Simulation summary

Within PBE, Ga5PAs2Sb2 [R3m] (at 3 GPa) is found to have a lattice parameter a of 4.094 Å, a c lattice constant of 50.30 Å, a volumetric mass density of 5.273 g/cm^3, a nearest-neighbor distance averaged over all atoms of 2.459 Å, a minimum first-shell coordination distance d_min of As of 2.444 Å and a distance from arsenic to the furthest atom in its first coordination sphere of 2.490 Å.
Li2CoRhO4 [C2/m] was studied in PBE, where its lattice parameter a equals 9.535 Å, its cell parameter along the b axis equals 2.944 Å, its c lattice constant equals 5.167 Å, its volumetric mass density equals 5.575 g/cm^3, its nearest-neighbor distance averaged over all atoms equals 1.997 Å and its cell angle beta (conventional cell) equals 100.1 degrees.
W2MoN3 [R3] was studied in PBEsol, where its lattice parameter a equals 5.022 Å, its c lattice constant equals 19.02 Å, its volumetric mass density equals 12.12 g/cm^3, its nearest-neighbor distance averaged over all atoms equals 1.981 Å, its minimum first-shell coordination distance d_min of W equals 1.976 Å and its distance from tungsten to the furthest atom in its first coordination sphere equals 2.066 Å.
Ba2TiSnO6 [P4/mmm] (-1.5% (001) biaxial strain) was studied in PBEsol, where its lattice parameter a equals 4.006 Å, its c lattice constant equals 8.182 Å, its volumetric mass density equals 6.793 g/cm^3, its nearest-neighbor distance averaged over all atoms equals 2.155 Å, its minimum first-shell coordination distance d_min of Ti equals 1.966 Å and its distance from titanium to the furthest atom in its first coordination sphere equals 2.003 Å.
Within rev-vdW-DF2, SnGe3SSe3 [Pm] is found to have a lattice parameter a of 4.433 Å, a cell parameter along the b axis of 3.900 Å, a c lattice constant of 11.00 Å, a volumetric mass density of 5.286 g/cm^3, a nearest-neighbor distance averaged over all atoms of 2.561 Å and a cell angle beta (conventional cell) of 90.12 degrees.
KLiNb2O6 [R32] (at 12 GPa) was studied in PBEsol, where its lattice parameter a equals 5.319 Å, its c lattice constant equals 13.50 Å, its volumetric mass density equals 4.938 g/cm^3, its nearest-neighbor distance averaged over all atoms equals 2.012 Å, its minimum first-shell coordination distance d_min of K equals 2.453 Å and its distance from potassium to the furthest atom in its first coordination sphere equals 2.866 Å.
IrAl5 [R-3c] (+0.8% (0001) biaxial strain) was studied in PBEsol, where its lattice parameter a equals 4.709 Å, its c lattice constant equals 28.18 Å, its volumetric mass density equals 6.023 g/cm^3, its nearest-neighbor distance averaged over all atoms equals 2.702 Å, its minimum first-shell coordination distance d_min of Ir equals 2.720 Å and its distance from iridium to the furthest atom in its first coordination sphere equals 2.814 Å.
hafnium pentatelluride [Cmcm] (+2% (010) biaxial strain) was studied in PBE+D3(BJ), where its lattice parameter a equals 4.035 Å, its cell parameter along the b axis equals 14.18 Å, its c lattice constant equals 13.76 Å, its volumetric mass density equals 6.891 g/cm^3, its nearest-neighbor distance averaged over all atoms equals 2.894 Å and its minimum first-shell coordination distance d_min of Te equals 2.779 Å. When HfTe5 (Cmcm) is measured, a = 3.964, b = 14.443, c = 13.684 Å (10 K, powder diffraction, on the paper's own axes). When unstrained HfTe5 (Cmcm) is measured, the density is 6.858 g/cm³ (X-ray lattice constants).